r²SCAN run on RuFe₂Pt in P4/mmm, no. 123 finished: DOS near E_F (about ±0.4 eV) = 0.688 states/eV per atom, largest atomic spin magnetic moment = 3.088 Bohr magnetons
HSE03 run on Ba₂FeNbO₆ in P4/mmm, no. 123 (remark: not the ground state) finished: largest atomic spin magnetic moment = 4.206 Bohr magnetons
LAK run on Cs₂ThF₆ in P-62m, no. 189 finished: mean atomic volume = 19.4 Å^3/atom
PBEsol run on Sn₃SSeTe in I4mm, no. 107, fixed Pb₃SSeTe cell finished: computed band gap = 0.25 eV
PBE run on LaYO3 in P3m1, +3% uniaxial strain along [11-20], other dimensions held finished: computed band gap = 3.99 eV
PET-MAD-S 1.6 (machine-learned potential) run on LuIn₂Si in P4/mmm, no. 123 (remark: without LO-TO splitting) finished: highest phonon wavenumber at q = 0 (without LO–TO splitting) = 176 cm-1
HSE06@PBE run on MgO in Fm-3m, -0.8% biaxial strain in the (001) plane finished: computed band gap = 6.33 eV [expt.: unstrained MgO (Fm-3m): band gap = 7.8 eV]
BLYP run on cubic perovskite BaZrO₃ finished: bulk modulus K = 141 GPa